Computed values

Calculations on TiC on 1.8 nm HfO2 and 0.7 nm SiO2, cap plane with 1 Al, oxygen plane with 2 N, contact plane with 4 Al with PBEsol interface lineup with HSE06 oxide band edges yield an effective work function of 4.52 eV.

Calculations on TaAlB4 (P6/mmm, no. 191) with DFT-r2SCAN yield a density of 7.90 g/cm³, a cohesive energy of 6.43 eV/atom and a states at Fermi level of 0.115 per eV per atom.

Calculations on AcPtP (P63/mmc) with DFT-r2SCAN yield a net magnetic moment of 0.00 μB per atom.

With DFT-PBE, we obtain for the (211) facet of Ni2B (dinickel boride) (I4/mcm, no. 140) (ISPIN = 1) a work function of 5.17 eV.

Calculations on the (001) facet of LaMg2Pd (Cmcm, no. 63) with r²SCAN+rVV10 yield a work function of 3.36 eV.

With DFT-r2SCAN, we obtain for Na4BaO3 (C2/m, no. 12) a formation energy of -1.66 eV per atom.

With DFT-r2SCAN, we obtain for MgTaN2 (P63/mmc) (remark: the magnetic order is undecided) a largest atomic moment of 0.25 μB, a magnetisation of 0.20 T, a size of the spin polarisation at Fermi level of 61 % and a lead of parallel spins over the best other order of 0.0 meV per magnetic atom.

Calculations on MnBrCl (P3m1, no. 156) with r²SCAN+rVV10 yield a volume of 24.4 Å³ per atom.

Calculations on NaMg2Hf2C (P-3m1, no. 164) with DFT-r2SCAN yield a volume of 21.1 Å³ per atom.

With VASP (PBEsol with hybrid band edges), we obtain for CuBr–CuI alloy (50% CuI) doped with Li to 10^16.35 cm⁻³ and grown at 225 °C at anion share 0.74 a log10 of the holes per cm³ of 17.86, an acceptor level of 0.194 eV and a log10 of the compensating charge per cm³ of 17.89.

With PBEsol rigid separation, we obtain for the TiN/2.2 nm HfO2/0.7 nm SiO2 gate stack (cap plane: 1 Al + 2 Zr, O-plane vacancies: 3, contact-plane vacancies: 4, 2nd plane: 2 O) a work of separation of 8.31 J/m².

With DFT-PBE, we obtain for Th3In (Pm-3n, no. 223) a density of 10.63 g/cm³, a cohesive energy of 5.32 eV/atom and a states at Fermi level of 1.29 per eV per atom.

Calculations on Pb3O2I2 (C2/m, no. 12) with DD-r²SCANH with spin-orbit coupling yield a calculated band gap of 2.58 eV.

Calculations on Pb2PdBr6 (P2_1/c, no. 14) with DFT-HSE06 yield a calculated least direct gap of 1.89 eV.

With VASP (PBEsol), we obtain for GaN–AlN alloy (15% AlN) doped with Mg to 10^16.2 cm⁻³, grown at 1050 °C, anion share 0.9 and a hydrogen partial pressure of 10^−2 bar, with a post-growth anneal at 800 °C (remark: hydrogen from H2 or its compound with the anion, whichever gives it the lower chemical potential) an acceptor level of 0.223 eV.

Calculations on wurtzite CuI (P63mc) with r²SCAN+rVV10 yield a net magnetic moment of 0.00 μB per atom.

Calculations on ordered Al2Te1.5S1.5 (Cm, no. 8) with r²SCAN+rVV10 yield a net magnetic moment of 0.00 μB per atom.

Calculations on Mn3GaAl5Ge (Cmcm, no. 63) with DFT-r2SCAN yield a calculated band gap of 0.00 eV.

With r²SCAN+rVV10, we obtain for Sr3Ir4Sn4 (I-43m) a volume of 24.0 Å³ per atom.

Calculations on InCl3 (indium(III) chloride) (C2/m, no. 12) with r²SCAN+rVV10 yield a volume of 26.3 Å³ per atom.

Calculations on ZnPtF6 (R-3, no. 148) with DD-r²SCANH with spin-orbit coupling yield an excess of the least direct gap over the band gap by DD-r2SCANH of 0.00 eV.

Calculations on 1T-nickel ditelluride with DFT-r2SCAN yield a formation energy of -0.23 eV per atom. Experimentally, NiTe2 (P-3m1) has a formation enthalpy of -21 kcal/mol (298 K).

Calculations on Hf2RhAl3 (R-3m) with r²SCAN+rVV10 yield a net magnetic moment of 0.00 μB per atom.

With DFT-r2SCAN, we obtain for Rb2Cu9S6 (Pm, no. 6) a volume of 18.6 Å³ per atom.

With DFT-HSE06, we obtain for CsAuH2 (P4/mmm) a calculated band gap of 2.84 eV.

Calculations on the (100) facet of VBO4 (I-4, no. 82) with band alignment in G0W0 (on r²SCAN's bands) yield an ionisation energy by G0W0 of 10.31 eV and an electron affinity by G0W0 at the most stable face of 4.98 eV.

Calculations on BaPr3Ni4 (P2/c, no. 13) (ISPIN = 1) with DFT-r2SCAN (remark: 4f levels left out) yield a calculated band gap of 0.00 eV.

With DFT-r2SCAN, we obtain for KGaH2 (Pnma, no. 62) a volume of 17.8 Å³ per atom.

Calculations on Zn-doped CuInS2 (10^16 cm⁻³) grown at 950 °C with an anion share of 1 and a Cu share of 1 with VASP (PBEsol with hybrid band edges) yield a log10 of the holes per cm³ of 18.08, a log10 of the compensating charge per cm³ of 19.64, a log10 of the solubility per cm³ of 21.26 and a supersaturation of -1.33 eV.

Calculations on LiPd (P-6m2, no. 187) with DFT-PBE yield a volume of 14.1 Å³ per atom. When LiPd (P-6m2) is measured, the volume is 13.76 Å³/atom (diffraction).

With VASP (PBEsol), we obtain for InAs–GaAs alloy (47% GaAs) doped with Cd to 10^18.45 cm⁻³, grown at 500 °C, anion share 0.2 and a hydrogen partial pressure of 10^−1 bar, with a post-growth anneal at 400 °C a log10 of the holes per cm³ of 18.53, an acceptor level of 0.0203 eV and a supersaturation of -0.0740 eV.

Calculations on GeNbS2 (P-6m2) with DFT-r2SCAN yield a net magnetic moment of 0.00 μB per atom.